crystal & space group & case & experimental value & method & remark & result \\
\hline
NbTaB2 & P4/mmm & - & - & DFT-PBEsol & - & density of states within about 0.2 eV of the Fermi level 0.206 states/eV per atom; mean Fermi velocity 5.435 10⁵ m/s \\
hexagonal-diamond Ge & P63/mmc & +3% uniaxial strain along [11-20], other dimensions held & unstrained Ge (4-layer polytype, P63/mmc): highest zone-centre phonon 299 cm⁻¹ (powder, Raman) & PET-OMAD-S (machine-learned potential) & without LO-TO splitting & top optical phonon 275 cm-1 \\
PdAu5Sn2 intermetallic & No. 25 & - & - & rSCAN & - & density of states within about 0.2 eV of the Fermi level 0.279 states/eV per atom \\
Ge3Si & No. 156 & -1.5% uniaxial strain along [0001], other dimensions held & - & Tersoff (force field) & - & lowest optical phonon at the zone centre (negative if imaginary) 117.3 cm⁻¹ \\
elpasolite K2LiScF6 & Fm-3m & at 6 GPa & - & DFT-PBE & - & volume 12.8 Å³/atom \\
Tm5Co2As & Amm2 & - & - & DFT-PBE & - & volume 22.1 Å³/atom \\
VTaC2 & I41/amd & -1% uniaxial strain along [100] & - & DFT-PBEsol & - & volume 9.9 Å³/atom \\
magnesium zinc cadmium oxide MgZn2CdO4 & No. 6 & - & - & MS2 & doubtful: it includes the strain energy of another functional's geometry & energy of formation -1.57 eV/atom \\
tin zinc telluride SnZnTe2 & - & 2D sheet, +3% biaxial strain in its plane & - & PET-MAD-S 1.6 (machine-learned potential) & without LO-TO splitting & top optical phonon 198 cm-1 \\
barium iron zirconium oxide BaFe2ZrO6 & No. 123 & - & - & DFT-PBEsol & - & volume 10.7 Å³/atom \\
MoSe2 & - & sheet & - & DFT-HSE06 & - & theoretical smallest direct gap 2.059 eV \\
molybdenum tungsten nitride Mo3W5N8 & No. 12 & - & - & TPSS & - & volume 10.1 Å³/atom \\
PdSeS & P21/c & -1.6% biaxial strain in the (010) plane & - & DFT-PBEsol & - & lattice constant a 5.579 Å; lattice constant b 7.946 Å; lattice constant c 5.487 Å; density 5.938 g/cm³; mean distance to the nearest neighbour 2.267 Å; shortest distance from Pd to its first shell of neighbours 2.310 Å \\
lutetium scandium tantalum oxide LuScTa2O8 & No. 5 & - & - & MACE-MPA-0 (machine-learned potential) & without LO-TO splitting & top optical phonon 791 cm-1 \\
cobalt palladium germanide CoPdGe2 & No. 31 & -1.5% uniaxial strain along [100] & - & PET-MAD-S 1.6 (machine-learned potential) & - & volume 14.5 Å³/atom \\
cobalt nickel silicide Co3NiSi8 & No. 12 & -1% uniaxial strain along [010] & - & PET-OMAD-S (machine-learned potential) & - & energy relative to the unstrained cell 0.914 meV/atom; uniaxial stress, positive in tension -2.253 GPa \\
Ag4In & P-6m2 & - & - & SevenNet-l3i5 (machine-learned potential) & without LO-TO splitting & top optical phonon 153 cm-1 \\
AgCu2Sn & F-43m & - & - & PET-OMat-S (machine-learned potential) & - & elastic constant C11 81.90 GPa; elastic constant C12 100.6 GPa; elastic constant C44 22.17 GPa \\
BiSbSe2Te & No. 160 & - & - & PBE+D3(BJ) & - & hole mass (harmonic mean over directions) 0.127 m_e; shear modulus (Hill average) 24.62 GPa; Young's modulus (Hill average) 61.21 GPa; elastic constant C11 83.60 GPa; elastic constant C12 24.10 GPa \\
cadmium tin sulfide CdSnS2 & No. 160 & -0.75% uniaxial strain along [1-100] & - & PBE+D3(BJ) & doubtful & mean electronic relative permittivity 9.268; long-wavelength refractive index (mean over directions) 3.044 \\
niobium tungsten oxide NbWO4 & No. 65 & -0.8% uniaxial strain along [100] & - & DFT-PBE & - & lattice constant a 6.982 Å; lattice constant b 7.098 Å; lattice constant c 2.808 Å; density 8.133 g/cm³; mean distance to the nearest neighbour 2.005 Å; shortest distance from Nb to its first shell of neighbours 2.047 Å \\
WMoS2Se2 & No. 6 & -4.5% biaxial strain in the (001) plane, other dimensions held & - & GFN1-xTB (tight binding) & doubtful & mean electron mass 0.53 m_e \\
NbWS2Se2 & No. 187 & -1% biaxial strain in the (0001) plane & - & GFN1-xTB (tight binding) & - & volume 17.0 Å³/atom \\
La2LuScO6 & P-6m2 & on the lattice of Y2LuScO6 & - & DFT-PBEsol & - & mean electron mass 0.90 m_e \\